Computed values

When rhombohedral Si3C (R3m) (-3% [1-100] uniaxial strain) is calculated with PBE, the lattice constant a is 3.325 angstrom, the cell length c is 17.95 angstrom, the crystal density is 2.757 g/cm³, the mean nearest-neighbour distance is 2.018 angstrom, the shortest bond length from Si to its first coordination sphere is 1.915 angstrom and the largest Si–ligand distance in the first coordination shell is 2.352 angstrom. When PbHgSSe (P4/mmm) is calculated with PET-OMat-S (machine-learned potential), the average volume per atom is 25.9 Å3/atom. We ran HSE06 on monoclinic TiRuO4 (P21/c) and found that its maximum site-projected spin moment is 1.211 μ_B. We ran MACE-MPA-0 (machine-learned potential) on rhombohedral In4P2AsSb (R3m) and found that its shear modulus (VRH average) is 20.51 GPa, its Hill-averaged Young's modulus is 54.55 GPa, its elastic tensor component C11 is 87.33 GPa, its elastic tensor component C12 is 39.21 GPa, its elastic tensor component C13 is 34.23 GPa and its elastic tensor component C33 is 89.99 GPa. When berlinite (AlPO4) (P3121) is calculated with PBE, the calculated smallest direct gap is 5.996 eV. When trigonal CuNi2O3 (P-3m1) is calculated with PBEsol, the density of states within about 0.2 eV of the Fermi energy is 0.472 states/eV per atom, the spin polarization near the Fermi level is 65.61 % and the maximum site-projected spin moment is 1.257 μ_B. When monoclinic GeSi2N4 (Cc) (under biaxial strain of +1% in the (001) plane) is calculated with PBEsol, the average in-plane normal stress (+ tensile, − compressive) is 4.747 GPa. We ran PBEsol on cubic Pb2ZrTiO6 (Fm-3m) and found that its average volume per atom is 13.1 Å3/atom. We ran HSE06@PBE on orthorhombic Ta2O5 (Cmmm) (under biaxial strain of +1% in the (001) plane) and found that its calculated smallest direct gap is 4.577 eV. As measured, unstrained Ta2O5 (Amm2) has a band gap of 4.0 eV (powder, diffuse reflectance). When rhombohedral Ga3InO6 (R3) is calculated with PBE, the calculated smallest direct gap is 2.022 eV. Experiment gives In0.5Ga1.5O3 (alloy, monoclinic beta-Ga2O3 type (dominant), C2/m) a band gap of 4.55 eV (film). We ran r2SCAN on tetragonal HfTiO4 (P4/mmm) and found that its calculated band gap is 1.75 eV. As measured, HfTiO4 (orthorhombic, Pbcn) has an optical gap of 3.42 eV (film, as deposited, indirect allowed transition, XPS Hf:Ti 0.48:0.52, optical absorption). When monoclinic Mg4Zn3O7 (Cm) (uniaxial strain ∥ [001]: +3%, transverse dimensions constant) is calculated with PBEsol (remark: doubtful), the reciprocal of the direction-averaged inverse hole effective mass is 1.082 m₀. We ran PET-OMat-S (machine-learned potential) on orthorhombic Pb3Ge5 (Pmm2) and found that its formation enthalpy is 0.22 eV per atom. We ran PBEsol on monoclinic K4ZnHgCl8 (Pm) and found that its calculated smallest direct gap is 3.097 eV. When spiroffite-type Co2Te3O8 is calculated with PBEsol, the mean bond length between the Co site and its 5 nearest neighbours is 2.040 angstrom. When B2 CoFe (under biaxial strain of -2.4% in the (001) plane) is calculated with PBEsol, the density of states within about 0.2 eV of the Fermi energy is 0.790 states/eV per atom, the Fermi velocity averaged over the Fermi surface is 3.564 10⁵ m/s, the spin polarization near the Fermi level is -62.26 %, the maximum site-projected spin moment is 2.658 μ_B and the average in-plane normal stress (+ tensile, − compressive) is -5.638 GPa. In experiments on unstrained CoFe (ordered CsCl type, Pm-3m), the ordered moment is 3.05 μB (for Fe, approximate). We ran MS2 on a freestanding sheet of BiTaSe4 and found that its density of states within about 0.2 eV of the Fermi energy is 0.285 states/eV per atom. We ran PET-OMat-S (machine-learned potential) on rhombohedral Pd2Co3 (R-3m) and found that its lowest q = 0 optical phonon frequency ν_opt (minus sign if imaginary) is 65.29 1/cm. We ran SCAN on a freestanding sheet of CdI2 (remark: doubtful: the result may have an error that comes from the set-up or the analysis; without LO-TO splitting) and found that its highest-frequency Γ mode without LO–TO splitting is 122 1/cm. When L21 MnRh2Sn is calculated with r2SCAN+rVV10, the formation enthalpy is -0.63 eV per atom. We ran PET-OMat-S (machine-learned potential) on tetragonal TlNaNiF4 (I4mm) and found that its average volume per atom is 16.0 Å3/atom. When tetragonal SiGeO4 (I41md) (+1% [001] uniaxial strain) is calculated with PBEsol+D3(BJ), the calculated band gap is 2.91 eV. When rhombohedral CaSc2SnO6 (R-3) is calculated with PBE, the average volume per atom is 13.5 Å3/atom. We ran PET-MAD-S 1.6 (machine-learned potential) on Li2TaNbO6 (R3) (-0.8% biaxial strain in the (0001) plane) and found that its average volume per atom is 10.4 Å3/atom. When a freestanding sheet of Mo2SSe3 (under an in-plane biaxial strain of +1.6%) is calculated with GFN1-xTB (tight binding), the calculated smallest direct gap is 1.173 eV. We ran PET-MAD-S 1.6 (machine-learned potential) on monoclinic GeSSe (C2) (C2-ordered) and found that its formation enthalpy is -0.36 eV per atom. When cubic Cu2O (Pn-3m) (under biaxial strain of +3% in the (001) plane) is calculated with PET-OMAD-S+D3(BJ) (machine-learned potential), the E_strain is -0.528 meV atom⁻¹ and the average in-plane normal stress (+ tensile, − compressive) is 0.044 GPa. When rock-salt LaN is calculated with PET-OMAD-S (machine-learned potential), the average volume per atom is 18.5 Å3/atom. Measurements on it find a volume of 18.50 Å³/atom (diffraction). We ran PBE on orthorhombic Ru2Cl3Br3 (Amm2) (under biaxial strain of +0.8% in the (001) plane) and found that its density of states within about 0.2 eV of the Fermi energy is 0.796 states/eV per atom. We ran r2SCAN on TaNbP2 (Pmm2) and found that its crystal density is 8.771 g/cm³, its mean nearest-neighbour distance is 2.537 angstrom, its lattice constant a is 3.318 angstrom, its unit cell dimension b is 3.326 angstrom, its cell length c is 11.52 angstrom and its mean bond length between the P site and its 6 nearest neighbours is 2.538 angstrom. When monoclinic InGaAlSb3 (Cc) is calculated with PET-OMat-S (machine-learned potential), the average volume per atom is 32.1 Å3/atom. We ran PET-OMat-S (machine-learned potential) on trigonal Hg2Zn2S3Se (P3m1) and found that its lowest q = 0 optical phonon frequency ν_opt (minus sign if imaginary) is 17.97 1/cm.